DFT results

Fe₃Ti₂P₂ (space group R3m, No. 160) by r2SCAN0+SOC → calculated energy gap 2.8 eV
NaLaOSe (space group P4/nmm, No. 129) by SevenNet-l3i5 (machine-learned potential) → bulk modulus 59 GPa
WSrF₆ (space group P312, No. 149) by BEEF-vdW → mean atomic volume 18 Å³ per atom
InRhCuHf (space group F-43m, No. 216) by PBEsol → elastic modulus C44 72.28 GPa, direction-averaged Drude plasma frequency 4.278 eV, product of resistivity and electron mean free path, averaged over directions 12.13 10⁻¹⁶ Ω m², Voigt-Reuss-Hill Poisson ratio ν_VRH 0.376, longitudinal wave speed cL in a polycrystal 4.346 km/s, polycrystalline transverse sound velocity 1.939 km/s
ZnAl2Te4 (space group I-4) by LDA → mean atomic volume 29 Å³ per atom
BaBO₃ (space group P1, No. 1), at 4.5 GPa by HSE06 → calculated energy gap 5.0 eV
ordered Si₁.₅Sn₀.₅O₃ (space group R-3m, No. 166) by PBEsol → bulk modulus 106 GPa
Pb2BiNbO6 (space group C2/m) by r²SCAN → orientationally averaged effective hole mass (harmonic average) 0.490 m₀
lead scandium tantalate (space group P4/mmm, No. 123) by PBEsol (remark: without LO-TO splitting) → highest-frequency Γ mode without LO–TO splitting 762 cm-1; vs experiment: Pb2ScTaO6 (Fm-3m): highest zone-centre phonon 823 cm⁻¹ (single crystal, Raman scattering)
AlZnSc₂ (space group P4/mmm, No. 123), (110) biaxial strain, ε = +1% by HSE06 → frequency of the lowest Γ-point optical mode (negative values denote imaginary frequencies) 150.8 cm-1
Zn₂PtSr (space group R3m, No. 160) by LDA → mean atomic volume 21 Å³ per atom
Zr₄Pt₃HfN₂ (space group Fmmm, No. 69) by MACE-MPA-0 (machine-learned potential) (remark: doubtful: it relaxed to a cell whose proportions differ from the given one's by over 8%; without LO-TO splitting) → highest-frequency Γ mode without LO–TO splitting 539 cm-1
ordered W₀.₅Mo₀.₅Se₂ (space group Cm, No. 8), at 6 GPa by r2SCAN+D3(BJ) (remark: without LO-TO splitting) → highest-frequency Γ mode without LO–TO splitting 352 cm-1
MoZrS₄ (space group Pm, No. 6) by GFN1-xTB (tight binding) (remark: doubtful: it relaxed to a cell whose proportions differ from the given one's by over 8%) → Γ-point frequency of the computational cell's topmost phonon branch 348.8 cm-1
wurtzite Si₀.₅Ge₀.₅ by LDA → mean atomic volume 21 Å³ per atom
barium hexafluorosilicate (space group R-3m, No. 166), uniaxial strain ∥ [0001]: +1% by PET-MAD-S 1.6 (machine-learned potential) → frequency of the lowest Γ-point optical mode (negative values denote imaginary frequencies) -43.94 cm-1
SAt (space group P-1, No. 2) by rVV10 (remark: without LO-TO splitting) → highest-frequency Γ mode without LO–TO splitting 412 cm-1
indium(I) selenide (space group P-3m1, No. 164), (11-20) biaxial strain, ε = -1% by HSEsol → calculated energy gap 0.0 eV
Ag₃Fe₃O₄ (space group R-3m, No. 166) by LDA (remark: not the ground state) → net magnetic moment μ 1.1 μ_B/atom
GaBP₂ (space group R3m, No. 160), (10-10) biaxial strain, ε = +0.5% by LDA → energy difference ΔE with respect to the unstrained lattice 0.624 meV/atom, average in-plane stress (tensile positive) 1.371 GPa
SrBaAl2 (space group Amm2) by WC → near-Fermi-level density of states (DOS, window half-width ≈ 0.2 eV) 1.121 states/eV per atom, mean magnitude of the group velocity on the Fermi surface 2.527 10⁵ m/s
La2GaSi (space group Pmc21) by PBEsol → intrinsic resistivity at 300 K 90 μΩ-cm
KSbS2 (space group C2/c), -0.75% uniaxial strain along [010] by PET-MAD-S 1.6+D3(BJ) (machine-learned potential) → mean atomic volume 28 Å³ per atom
Ga₅InP₆ (space group Pmm2, No. 25) by HSE06 → calculated direct band gap 2.204 eV